MACE-MPA-0 (machine-learned potential) predicts that ordered In0.5Ga0.5P0.25As0.25Sb0.5 (Amm2) has a G_H of 22.72 GPa, a Hill-averaged Young's modulus of 59.18 GPa, a VRH Poisson's ratio of 0.303, an empirical-model Hv of 3.430 GPa, a longitudinal sound speed in the polycrystalline material of 3.943 km s⁻¹ and an isotropic aggregate V_S of 2.097 km s⁻¹. MACE-MPA-0 (machine-learned potential) predicts that YCrRh6 (P4/mmm) has a G_H of 88.90 GPa, a Hill-averaged Young's modulus of 231.0 GPa, a c11 of 284.5 GPa, a c12 of 150.5 GPa, a c13 of 144.0 GPa and a c33 of 280.3 GPa. SevenNet-0 (machine-learned potential) predicts that ordered Mg0.4Cd0.2Zn0.4O (I-4m2) has a G_H of 35.15 GPa, a Hill-averaged Young's modulus of 95.73 GPa, a c11 of 181.6 GPa, a c12 of 61.71 GPa, a c13 of 104.2 GPa and a c33 of 134.9 GPa. PET-OMAD-S (machine-learned potential) gives Au3PS4 (P-43m) a G_H of 12.23 GPa, a Hill-averaged Young's modulus of 34.93 GPa, a c11 of 92.13 GPa, a c12 of 75.70 GPa, a c44 of 15.97 GPa and a VRH Poisson's ratio of 0.428. PET-OMat-S+D3(BJ) (machine-learned potential) gives fcc Ar (Fm-3m) a G_H of 1.47 GPa, a Hill-averaged Young's modulus of 3.79 GPa, a c11 of 4.28 GPa, a c12 of 2.45 GPa, a c44 of 2.01 GPa and a VRH Poisson's ratio of 0.293. In experiments on it, the shear modulus is 1 GPa (solid, 76.8 K, Hill average of single-crystal elastic constants), the Young's modulus is 2.6 GPa (solid, 76.8 K, Hill average of single-crystal elastic constants), the C11 is 2.38 GPa (solid, single crystal, 82.3 K, Brillouin scattering), the C12 is 1.49 GPa (single crystal, 82 K, Brillouin scattering), the C44 is 0.98 GPa (solid, single crystal, 80 K) and the Poisson's ratio is 0.25 (solid, 0 K, sonic). MACE-MPA-0 (machine-learned potential) predicts that Mn2Pt3Ni5 (P4/mmm) has a G_H of 73.89 GPa, a Hill-averaged Young's modulus of 195.7 GPa, a c11 of 297.0 GPa, a c12 of 86.72 GPa, a c13 of 168.3 GPa and a c33 of 231.7 GPa. MACE-MPA-0 (machine-learned potential) predicts that NbVPd6 (P-6m2) has a G_H of 67.51 GPa, a Hill-averaged Young's modulus of 179.6 GPa, a c11 of 305.8 GPa, a c12 of 136.7 GPa, a c13 of 106.5 GPa and a c33 of 282.7 GPa. PET-OMat-S (machine-learned potential) gives LaPd (Pnma) a G_H of 15.79 GPa, a Hill-averaged Young's modulus of 43.89 GPa, a VRH Poisson's ratio of 0.389, a longitudinal sound speed in the polycrystalline material of 3.318 km s⁻¹, an isotropic aggregate V_S of 1.412 km s⁻¹ and a θ_D from elastic constants of 161.0 K. rVV10 predicts that Sr2SeI2 (R-3m) has a G_H of 11.29 GPa, a Hill-averaged Young's modulus of 28.78 GPa, a c11 of 42.78 GPa, a c12 of 12.41 GPa and a c13 of 13.24 GPa. PET-OMAD-S (machine-learned potential) predicts that ordered CuGa0.5Al0.5Se2 (Aem2) has a G_H of 25.13 GPa, a Hill-averaged Young's modulus of 66.93 GPa, a VRH Poisson's ratio of 0.332, a longitudinal sound speed in the polycrystalline material of 4.377 km s⁻¹, an isotropic aggregate V_S of 2.196 km s⁻¹ and a θ_D from elastic constants of 263.7 K. r2SCAN+D3(BJ) gives C10H4F2O2S (Pnma) a G_H of 5.08 GPa, a Hill-averaged Young's modulus of 13.40 GPa and a VRH Poisson's ratio of 0.318. SevenNet-l3i5 (machine-learned potential) gives SmOBr (R-3m) a G_H of 9.70 GPa, a Hill-averaged Young's modulus of 25.35 GPa, a c11 of 89.34 GPa, a c12 of 32.36 GPa, a c13 of 6.48 GPa and a c33 of 12.85 GPa. GFN1-xTB (tight binding) predicts that Ga4SbN3 (P63mc) has a G_H of 33.04 GPa, a Hill-averaged Young's modulus of 86.90 GPa, a c11 of 117.8 GPa, a c12 of 52.77 GPa, a c13 of 57.40 GPa and a c33 of 136.3 GPa. MACE-MPA-0 (machine-learned potential) gives Y4PdAu2Zn (R-3m) (on the lattice of Y4PdCu2Zn) a G_H of 37.02 GPa, a Hill-averaged Young's modulus of 98.30 GPa, a c11 of 147.7 GPa, a c12 of 72.85 GPa, a c13 of 65.89 GPa and a c33 of 151.3 GPa. MACE-MPA-0 (machine-learned potential) gives Rh6ZnPt (Cmmm) a G_H of 109.6 GPa, a Hill-averaged Young's modulus of 286.2 GPa, a VRH Poisson's ratio of 0.306, a longitudinal sound speed in the polycrystalline material of 5.540 km s⁻¹, an isotropic aggregate V_S of 2.928 km s⁻¹ and a θ_D from elastic constants of 401.9 K. SevenNet-0+D3(BJ) (machine-learned potential) predicts that Y4HfSi3O14 (R-3m) has a G_H of 101.3 GPa, a Hill-averaged Young's modulus of 263.3 GPa, a c11 of 353.0 GPa, a c12 of 147.4 GPa, a c13 of 168.7 GPa and a c33 of 295.7 GPa. MACE-MPA-0 (machine-learned potential) gives Sr2CuGe (R3m) a G_H of 12.93 GPa, a Hill-averaged Young's modulus of 32.78 GPa, a c11 of 61.02 GPa, a c12 of 12.35 GPa, a c13 of 11.18 GPa and a c33 of 31.07 GPa. SevenNet-0 (machine-learned potential) predicts that Rh3Co4Ag (Pmm2) has a G_H of 30.31 GPa, a Hill-averaged Young's modulus of 85.88 GPa, a VRH Poisson's ratio of 0.417, a longitudinal sound speed in the polycrystalline material of 4.546 km s⁻¹, an isotropic aggregate V_S of 1.716 km s⁻¹ and a θ_D from elastic constants of 245.6 K. EAM (force field) predicts that FeNiCu2 (P4mm) has a G_H of 51.67 GPa, a Hill-averaged Young's modulus of 137.8 GPa, a c11 of 239.8 GPa, a c12 of 55.96 GPa, a c13 of 121.2 GPa and a c33 of 164.4 GPa. MACE-MPA-0 (machine-learned potential) gives KGaGeO4 (I-4) a G_H of 23.27 GPa, a Hill-averaged Young's modulus of 59.74 GPa, a c11 of 102.2 GPa, a c12 of 23.58 GPa, a c13 of 33.04 GPa and a c33 of 49.80 GPa. PET-OMat-S (machine-learned potential) predicts that PdAg2Sn4 (R-3m) has a G_H of 7.58 GPa, a Hill-averaged Young's modulus of 21.76 GPa, a c11 of 68.35 GPa, a c12 of 58.84 GPa, a c13 of 39.46 GPa and a c33 of 88.50 GPa. PET-MAD-S 1.6 (machine-learned potential) gives CdGa4Sb4Se (R3m) a G_H of 25.75 GPa, a Hill-averaged Young's modulus of 65.49 GPa, a c11 of 86.19 GPa, a c12 of 29.96 GPa, a c13 of 25.63 GPa and a c33 of 95.25 GPa. PBEsol predicts that ordered TiMnIrGa0.5Al0.5 (P-4m2) has a G_H of 106.9 GPa, a Hill-averaged Young's modulus of 276.7 GPa, a c11 of 380.1 GPa, a c12 of 120.0 GPa, a c13 of 170.8 GPa and a c33 of 330.5 GPa. MACE-MPA-0 (machine-learned potential) gives SrTlO6Br (P312) a G_H of 29.17 GPa, a Hill-averaged Young's modulus of 77.31 GPa, a c11 of 140.7 GPa, a c12 of 83.78 GPa, a c13 of 39.02 GPa and a c33 of 92.42 GPa. PET-OMAD-S (machine-learned potential) gives ordered Ga0.5Al0.5As0.5Sb0.5 (P3m1) a G_H of 28.79 GPa, a Hill-averaged Young's modulus of 73.39 GPa, a c11 of 91.75 GPa, a c12 of 37.00 GPa, a c13 of 28.51 GPa and a c33 of 118.5 GPa. PET-OMAD-S (machine-learned potential) gives TaAu3 (I4/mmm) a G_H of 45.92 GPa, a Hill-averaged Young's modulus of 128.0 GPa, a c11 of 263.9 GPa, a c12 of 143.7 GPa, a c13 of 195.8 GPa and a c33 of 218.2 GPa. MACE-MPA-0 (machine-learned potential) gives BaSrAg2P2 (P-3m1) a G_H of 31.86 GPa, a Hill-averaged Young's modulus of 79.99 GPa, a c11 of 113.9 GPa, a c12 of 41.22 GPa, a c13 of 30.36 GPa and a c33 of 73.24 GPa. PET-OMat-S (machine-learned potential) predicts that Tl4SiGeS10 (P1) has a G_H of 10.15 GPa, a Hill-averaged Young's modulus of 25.04 GPa, a VRH Poisson's ratio of 0.233, a longitudinal sound speed in the polycrystalline material of 2.632 km s⁻¹, an isotropic aggregate V_S of 1.553 km s⁻¹ and a θ_D from elastic constants of 163.9 K. PET-OMat-S (machine-learned potential) gives HgPbMn2Te4 (C2/m) a G_H of 15.65 GPa, a Hill-averaged Young's modulus of 41.44 GPa, a VRH Poisson's ratio of 0.324, a longitudinal sound speed in the polycrystalline material of 2.813 km s⁻¹, an isotropic aggregate V_S of 1.434 km s⁻¹ and a θ_D from elastic constants of 157.5 K. PET-MAD-S 1.6 (machine-learned potential) gives MgSbF5 (Immm) a G_H of 31.31 GPa, a Hill-averaged Young's modulus of 72.57 GPa, a VRH Poisson's ratio of 0.159, a longitudinal sound speed in the polycrystalline material of 4.402 km s⁻¹, an isotropic aggregate V_S of 2.804 km s⁻¹ and a θ_D from elastic constants of 377.6 K. PET-OMAD-S (machine-learned potential) predicts that Ti3MoC4 (I4/mmm) has a G_H of 162.9 GPa, a Hill-averaged Young's modulus of 406.4 GPa, a c11 of 558.0 GPa, a c12 of 128.4 GPa, a c13 of 121.7 GPa and a c33 of 556.6 GPa. PBEsol gives LuCuO2 (R-3m) a G_H of 37.00 GPa, a Hill-averaged Young's modulus of 101.6 GPa, a c11 of 195.3 GPa, a c12 of 67.24 GPa and a c13 of 102.3 GPa.